{"formula": "Mg4MnPd5", "sg": "P4/mmm", "xc": "SevenNet-l3i5 (machine-learned potential)", "remark": "not the ground state; without LO-TO splitting", "highest Γ-point phonon frequency [cm-1]": 289}
{"formula": "Ba2ZrTiN4", "sg": "No. 99", "xc": "r2SCANh", "theoretical band-gap energy [eV]": 1.85}
{"formula": "zinc-blende MnN", "measured": "MnN (I4/mmm): bulk modulus = 173 GPa (powder, X-ray diffraction in a diamond anvil cell)", "xc": "SevenNet-0 (machine-learned potential)", "K0 [GPa]": 170}
{"formula": "FeIrCuZn", "sg": "F-43m", "xc": "DFT-r2SCAN", "V/N [Å3/atom]": 13.0}
{"formula": "CoInGe", "sg": "No. 129", "xc": "DFT-PBEsol", "volumetric mass density [g/cm^3]": 8.420, "average distance from each atom to its closest neighbor [angstrom]": 2.523, "length of lattice vector a [angstrom]": 4.081, "lattice parameter c [angstrom]": 5.834, "In-site bond length averaged over the 10 nearest neighbours [angstrom]": 2.844}
{"formula": "Rb4MoS4", "sg": "P-43m", "xc": "rSCAN", "max. atomic spin moment ms [μ_B]": 1.180}
{"formula": "HfTi2VO8", "sg": "No. 21", "case": "+1.6% (100) biaxial strain, out-of-plane dimension fixed", "xc": "DFT-PBEsol", "DOS within ~0.4 eV of EF [states/eV per atom]": 0.328, "spin polarization near EF [%]": 87.97, "max. atomic spin moment ms [μ_B]": 0.894, "strain energy Es [meV per atom]": 6.769, "mean in-plane normal stress in the tension-positive convention [GPa]": 6.039}
{"formula": "alpha-PbO", "sg": "No. 129", "case": "shear strain of +2.25% between the [100] and [001] directions", "measured": "unstrained PbO (P4/nmm): band gap = 1.94 eV (300 K, optical absorption)", "xc": "SG4", "theoretical band-gap energy [eV]": 1.15}